First-principles data

GW (G0W0 from PBEsol) predicts that Rb2AgInF6 (Fm-3m) has a calculated band-gap energy of 4.4 eV.

HSE gives β-silicon nitride (uniaxial [0001] strain of +2%, laterally clamped) a calculated band-gap energy of 5.4 eV. As measured, unstrained Si3N4 (amorphous) has a band gap of 5.0 eV (298 K).

RPBE gives an atomically thin sheet of SnS (tin(II) sulfide) a calculated band-gap energy of 1.2 eV.

PBE+SOC gives Fe2Rh3In (P-3m1) (+1% biaxial strain in the (11-20) plane) a calculated band-gap energy of 0.0 eV.

HSE06@PBE predicts that cubic MgGe2TeO6 (Fm-3m, No. 225) has a calculated band-gap energy of 3.5 eV.

HSE predicts that rhombohedral Al2AsBi (R3m, No. 160) has a calculated band-gap energy of 0.4 eV.

HSE gives antiperovskite Ca3SnO (Pm-3m, No. 221) a calculated band-gap energy of 0.4 eV.

GGA-PBEsol predicts that ScGa2AlO6 (R3) has a calculated band-gap energy of 3.7 eV.

PBE0 predicts that rhombohedral InAlO3 (R3c, No. 161) has a calculated band-gap energy of 4.6 eV.

GW (G0W0 from PBEsol) gives trigonal GaBNP (P3m1, No. 156) a calculated band-gap energy of 1.5 eV.

DFT-LDA predicts that Sc3In2Al3N8 (Cm) has a calculated band-gap energy of 1.8 eV.

GW (G0W0 from PBE) gives 4H-SiC (P63mc) (+4.5% biaxial strain in the (0001) plane, other dimensions held) a calculated band-gap energy of 2.7 eV. In experiments on unstrained SiC (4H polytype, P63mc), the band gap is 3.26 eV.

HSE gives KBaZrNbO6 (F-43m) (on the lattice of KBaTiNbO6) a calculated band-gap energy of 3.9 eV.

GGA-PBEsol gives orthorhombic WMo2N3 (Cmc2_1, No. 36) (under biaxial strain of +1.5% in the (001) plane, other dimensions fixed) a calculated band-gap energy of 0.0 eV.

PBE0@PBE predicts that tetragonal ordered MgTe0.5S0.5 (P4/mmm, No. 123) has a calculated band-gap energy of 2.3 eV.

HSEsol gives tetragonal ordered Zr0.5Ti0.5O2 (I-4m2, No. 119) (-3% [001] uniaxial strain) a calculated band-gap energy of 3.5 eV. In the lab, unstrained Zr0.5Ti0.5O2 (alloy, Pbcn) shows a band gap of 3.65 eV (diffuse reflectance at room temperature).